DFT results

Zn5SSe4 (I-4, No. 82), point defect I_Se, site fraction 1/16
functional: PBEsol
calculated widest gap near the Fermi level: 1.319 eV
calculated gap between filled and empty levels: 0.000 eV
observed: ZnS0.2Se0.8 (P63mc): band gap = 2.84 eV (nanostructure, UV-vis absorption edge)

Ni6CuAgAl4 (I4/mmm, No. 139)
functional: r2SCAN
bulk modulus: 171 GPa

Cu2CdSiSSe3 (Cm, No. 8), point defect Te_S, site fraction 1/4
functional: HSE06
remark: doubtful: it includes the strain energy of another functional's geometry
substitution energy: 0.86 eV

BaBePH (P3m1, No. 156)
functional: r2SCAN
bulk modulus: 62 GPa

Nd2Al2SiGe3 (P3m1, No. 156)
functional: PBEsol
density: 5.827 g/cm³
mean distance to the nearest neighbour: 2.628 Å
lattice constant a: 4.178 Å
lattice constant c: 11.09 Å
mean distance from Si to its 3 nearest neighbours: 2.459 Å
mean distance from Ge to its 3 nearest neighbours: 2.500 Å

CaMg2Ir(100) (Cmcm, No. 63), slab thickness = 10.6 Å
functional: PBEsol
remark: doubtful
density of states within about 0.2 eV of the Fermi level: 0.494 states/eV per atom

LiFeAl2O6 (C2/m), (010) surface, 16.8 Å film
functional: r2SCAN+rVV10
remark: not the ground state
largest spin moment on one atom: 2.545 μB

SrCaAl2O5 (Cm, No. 8)
functional: rigid-ion Morse (force field)
elastic Debye temperature: 528.0 K

SiAs, point defect V_Si[0] (site 3 of 3) in a sheet, periodic cell with 36 atoms
functional: r2SCAN
ionization potential: 5.27 eV

WSnS2Se2 (Cm, No. 8), nanosheet, 3-layer stack
functional: HSE06
remark: doubtful
work function: 5.98 eV

Zn2Sn2PBiSb2 (C2, No. 5)
functional: HSE06
remark: doubtful: it includes the strain energy of another functional's geometry
energy of mixing from Zn2Sn2PSb3 and Zn2Sn2PBi3 in the C2 structure: -2.111 meV/atom

TiTa2Te4(110) (C2/m, No. 12), slab thickness = 10.4 Å
functional: r2SCAN
remark: doubtful
work function: 4.46 eV

Rh5PtAl6 (Cmmm, No. 65), point defect V_Rh[0] (site 3 of 3), pure-element reservoirs, 36-atom supercell
functional: MACE-MPA-0 (machine-learned potential)
formation energy: 1.88 eV

Ti3ZnAl (C2/c), Si substituting for Al, 1 in 6
functional: r2SCAN
substitution energy: -0.37 eV

NaAcPb2S4 (I4/mmm), (100) surface, 14.8 Å film
functional: HSEsol
electron affinity: 3.09 eV

Pd5SnAs2 (Immm, No. 71)
functional: HSE06
formation energy: -0.54 eV/atom